DFT results

InLuGe2O7 (C2/m, #12); HSE06+BSE; spectral reflectance at 589 nm 9.350 %; refractive index at 589 nm 1.881
Cu3SeF8 (C222), on the lattice of Cu3TeF8; r2SCAN; ⟨d_NN⟩ 1.978 Å; ⟨d⟩ from the Se site to its 6 NNs 1.965 Å
Nb2CoAl3 (Cmmm); MACE-MPA-0 (machine-learned potential); incompressibility 163 GPa
francium copper silver phosphide (Fr3CuAg2P2) (C2/m, #12); r2SCAN; electron band mass 0.32 m0
V-Ga compound VGa2 (P6_222, #180); HSE06; cell volume per atom 14.9 Å³/atom
V2Se3SH2 (Cm, #8); HSE06+D3; cell volume per atom 14.5 Å³/atom
tin germanide (SnGe5) (Cm, #8), at p = 0.5 GPa; r2SCAN (remark: doubtful: the cell may not be fully relaxed); volumetric change -0.972 %
tantalum tungsten arsenide (Ta3WAs4) (Pm, #6); TM; calculated E_g 0.00 eV
K4AuCuAsP (Cm, #8), at p = 2 GPa; PBEsol; electron band mass 0.29 m0
Hf2OCl5 (I4/mmm, #139); PET-OMat-S (machine-learned potential); cell volume per atom 27.7 Å³/atom
CoNi4Cu3 (P2/m); HISS (remark: doubtful); cell volume per atom 12.0 Å³/atom
vanadium molybdenum sulfide (VMo2S4) (C2/m, #12); r2SCAN; cell volume per atom 16.5 Å³/atom [measured: volume 16.03 Å³/atom (diffraction)]
Y-Fe compound YFe2 (Fd-3m, #227); PBEsol; theoretical density 7.386 g/cm3; ⟨d_NN⟩ 2.662 Å; a 7.119 Å; ⟨d⟩ from the Fe site to its 6 NNs 2.517 Å [measured: a = 7.355 Å (MgCu2 type)]
copper gallium iron oxide (Cu2GaFeO4) (P-6m2, #187); MACE-MPA-0 (machine-learned potential); incompressibility 133 GPa
ordered Cu2ZrTe2.5S0.5 (Cm, #8), +3% equibiaxial strain in (001); PBEsol (remark: doubtful: the gap is so narrow that the bands may be crossed or inverted); calculated lowest direct bandgap 0.279 eV
Ca-Sc-Zn compound CaSc2Zn6 (P6/mmm, #191); optB88-vdW; formation enthalpy -0.35 eV per atom
Ta3Ir2PdGaAl2 (Amm2); r2SCAN; formation enthalpy -0.61 eV per atom
AmBr3 (P63/m); PBEsol+SOC; largest local spin magnetic moment μ_spin 5.722 μB; maximum absolute local orbital moment 1.623 μB
boron monoselenide (BSe) (R-3m, #166); r2SCAN+rVV10; calculated E_g 2.04 eV
Zr3Nb3Ir2 (Pmm2); LDA; density of electronic states g(E) within roughly 0.2 eV on either side of the Fermi level 0.854 states/eV per atom
Sc-Li-In compound ScLiIn2 (P4/mmm, #123); MACE-MPA-0 (machine-learned potential) (remark: doubtful: it relaxed to a cell whose proportions differ from the given one's by over 8%; without LO-TO splitting); highest optical phonon frequency at Γ 261 cm-1
indium aluminum arsenide (InAl2As3) (Cc, #9); SCAN0; strong-absorption edge at α = 10 × 10⁴ cm⁻¹ 3.726 eV; spectral reflectance at 589 nm 24.51 %; refractive index at 589 nm 2.961; extinction coefficient k at 589 nm 0.000; refractive index at 193 nm 2.119; extinction coefficient k at 193 nm 2.798
NbTi3Se6Te2 (P3m1, #156); r2SCAN+D3(BJ); formation enthalpy -1.00 eV per atom
ruthenium silicide (Ru8Si) (I4/mmm, #139); PBEsol; density of electronic states g(E) within roughly 0.2 eV on either side of the Fermi level 0.917 states/eV per atom